{"formula": "CsZn₂BO₃Cl₂", "sg": "R32, No. 155", "case": "-1% equibiaxial strain in (0001)", "xc": "PBEsol", "softest optical mode frequency at q = 0 (negative if unstable) [cm-1]": 34.27}
{"formula": "NaPd₂", "sg": "Fd3̄m, No. 227", "xc": "HISS", "softest optical mode frequency at q = 0 (negative if unstable) [cm-1]": 88.55}
{"formula": "Si-III", "case": "-1% equibiaxial strain in (001)", "xc": "PBEsol", "remark": "metallic, and in good metals electrons carry most of the heat; the lattice part leaves out scattering by electrons, so may be too high", "softest optical mode frequency at q = 0 (negative if unstable) [cm-1]": 144.4, "average κ_L at room temperature [W/(m·K)]": 9.845, "average κ_L at room temperature (isotopically pure) [W/(m·K)]": 9.940, "expt.": "unstrained Si (Ia-3): thermal conductivity = 20 W/(m K) (polycrystal, 300 K, measured total)"}
{"formula": "Ti₂Sn", "sg": "P6₃/mmc, No. 194", "case": "+3% (0001) biaxial strain, out-of-plane dimension fixed", "xc": "PBEsol", "softest optical mode frequency at q = 0 (negative if unstable) [cm-1]": 79.64}
{"formula": "BaCaCu", "sg": "I4mm, No. 107", "xc": "PBEsol", "softest optical mode frequency at q = 0 (negative if unstable) [cm-1]": 69.47, "ab-plane electron-phonon resistivity at room temperature [μΩ·cm]": 43.33, "phonon resistivity ρ_ph parallel to c at room temperature [μΩ·cm]": 44.74, "total EPC strength λ": 0.454, "conduction-electron mean free path at room temperature [nm]": 4.262}
{"formula": "Rh2CuAl2", "sg": "P3m1", "xc": "HSE06", "softest optical mode frequency at q = 0 (negative if unstable) [cm-1]": 142.7}
{"formula": "Be₂Cd₂STe₃", "sg": "Pmm2, No. 25", "xc": "PBEsol", "softest optical mode frequency at q = 0 (negative if unstable) [cm-1]": 27.95}
{"formula": "Pd₅Ge", "sg": "C2/m, No. 12", "xc": "PET-OMat-S (machine-learned potential)", "softest optical mode frequency at q = 0 (negative if unstable) [cm-1]": 67.84}
{"formula": "ZnGa₂Se₄", "sg": "P4̄2m, No. 111", "xc": "PBEsol", "softest optical mode frequency at q = 0 (negative if unstable) [cm-1]": 72.12}
{"formula": "BaAu₂Zn₂", "sg": "I4/mmm, No. 139", "xc": "PET-OMAD-S (machine-learned potential)", "softest optical mode frequency at q = 0 (negative if unstable) [cm-1]": 50.14}
{"formula": "IrAlO4", "sg": "Cmmm", "xc": "SevenNet-l3i5 (machine-learned potential)", "softest optical mode frequency at q = 0 (negative if unstable) [cm-1]": 141.7}
{"formula": "Co₂PdPt₅", "sg": "I4/mmm, No. 139", "case": "+2.4% strain along [001], no Poisson relaxation", "xc": "r2SCAN", "softest optical mode frequency at q = 0 (negative if unstable) [cm-1]": 59.02}